First-principles data

Crystal & Space group & Case & experimental value & Theory & Remark & Result \\
\hline
SrPbTi2S6 & P4/mmm & - & - & AM05 & doubtful: it includes the strain energy of another functional's geometry & ΔH_f -1.3 eV atom⁻¹ \\
ZrSnSe3Te & P3m1 & - & - & PBE+D3(BJ) & - & ΔH_f -0.7 eV atom⁻¹ \\
ordered In0.5Al0.5P0.5Sb0.5 & Pmm2 & +1.5% biaxial strain in the (010) plane, other dimensions held & - & DFT-PBE & - & total energy per atom referenced to zero strain 4.371 meV atom⁻¹; avg. in-plane stress (+ = tension) 1.842 GPa \\
NbWAs2P2 & Cm & -3% uniaxial strain along [001] & - & DFT-r2SCAN & - & unit cell dimension a 8.939 Å; unit-cell parameter b 3.368 Å; c 7.391 Å; volumetric mass density 8.224 g/cm3; average distance from each atom to its closest neighbor 2.516 Å; shortest center-to-vertex distance in the Nb coordination polyhedron 2.594 Å \\
zinc blende indium mononitride & - & - & InN (F-43m): highest zone-centre phonon 457 cm⁻¹ (film, Raman scattering) & PET-OMat-S (machine-learned potential) & without LO-TO splitting & highest optical phonon frequency at Γ 434 cm⁻¹ \\
ordered ZrI1.5Br1.5 & Pm & at 1 GPa & - & PBE+D3(BJ) & - & average volume per atom 32 Å³/atom \\
CdTeMoO6 & P-42_1m & +2% biaxial strain in the (001) plane, other dimensions held & - & PBE+D3(BJ) & - & total energy per atom referenced to zero strain 6.397 meV atom⁻¹; avg. in-plane stress (+ = tension) 3.434 GPa \\
ZrSi2N4 & Pm & -3.6% uniaxial strain along [010], other dimensions held & - & DFT-PBE & - & average distance from each atom to its closest neighbor 1.790 Å; shortest center-to-vertex distance in the Zr coordination polyhedron 1.944 Å; longest Zr–X distance (X = first-shell neighbor) 2.117 Å \\
Sr2GaNbO6 & P4/mmm & - & - & MACE-MPA-0 (machine-learned potential) & - & polycrystalline shear modulus in the Voigt-Reuss-Hill approximation 83.87 GPa; Young's modulus (Voigt–Reuss–Hill average) 211.4 GPa; stiffness matrix element C11 293.9 GPa; stiffness matrix element C12 87.00 GPa; stiffness matrix element C13 88.57 GPa; stiffness matrix element C33 217.9 GPa \\
VTiCN & R3m & -2% uniaxial strain along [1-100] & - & PET-OMat-S (machine-learned potential) & - & total energy per atom referenced to zero strain 4.498 meV atom⁻¹; uniaxial stress (tension positive) -7.781 GPa \\
YScAlN3 & C2/c & - & - & PET-MAD-S 1.6 (machine-learned potential) & - & compression modulus 181 GPa \\
ordered ZnSe0.5Te0.5 & P3m1 & - & - & PET-OMat-S (machine-learned potential) & without LO-TO splitting & highest optical phonon frequency at Γ 196 cm⁻¹ \\
rock-salt SnS & Fm-3m & - & volume 24.39 Å³/atom (diffraction) & PET-MAD-S 1.6 (machine-learned potential) & - & average volume per atom 25 Å³/atom \\
diantimony tritelluride (Sb2Te3) & - & two-dimensional (2D) nanosheet, +2% biaxial strain in its plane & - & PBE+D4 & - & calculated direct gap E_g,dir 0.842 eV \\
Hg3PbTe4 & Cm & - & - & DFT-PBEsol & - & calculated VBM–CBM gap 0.6 eV \\
MnZnO2 & Pmc21 & - & - & DFT-PBE & - & ΔH_f -1.4 eV atom⁻¹ \\
cubic caesium lead bromide & - & +3% shear strain between [110] and [001] & - & CHGNet 0.3.0+D3(BJ) (machine-learned potential) & - & total energy per atom referenced to zero strain 0.111 meV atom⁻¹; shear stress σ_s 0.031 GPa \\
zinc blende Sn0.5Ge0.5 & - & - & - & GFN1-xTB (tight binding) & - & polycrystalline shear modulus in the Voigt-Reuss-Hill approximation 22.31 GPa; Young's modulus (Voigt–Reuss–Hill average) 60.06 GPa; stiffness matrix element C11 86.21 GPa; stiffness matrix element C12 54.32 GPa; stiffness matrix element C44 27.95 GPa \\
Rb2Zn3GeAs4 & C222 & -1% biaxial strain in the (001) plane & - & PET-MAD-S 1.6 (machine-learned potential) & - & total energy per atom referenced to zero strain 0.892 meV atom⁻¹; avg. in-plane stress (+ = tension) -0.584 GPa \\
ordered GeS0.25Te0.75 & Pm & +4.5% biaxial strain in the (010) plane & - & r2SCAN+rVV10 & doubtful: the cells may differ in a second way, such as a distortion that only some of them made, so their differences needn't come from the stated change & calculated direct gap E_g,dir 0.406 eV \\
KNCO & R3m & - & - & DFT-PBEsol & doubtful & m_h* (harmonic average over directions) 2.648 m0 \\
LaYAlGaO6 & R3 & - & - & SevenNet-0+D3(BJ) (machine-learned potential) & - & lowest optical phonon frequency at Γ (imaginary shown as negative) 54.76 cm⁻¹ \\
ordered Si0.5Ge0.5 & C2/m & +1.5% biaxial strain in the (100) plane & - & DFT-PBEsol & - & average volume per atom 22 Å³/atom \\
ordered Sn0.5Ge0.5O & Cm & - & - & rev-vdW-DF2 & - & average electron effective mass 0.44 m0 \\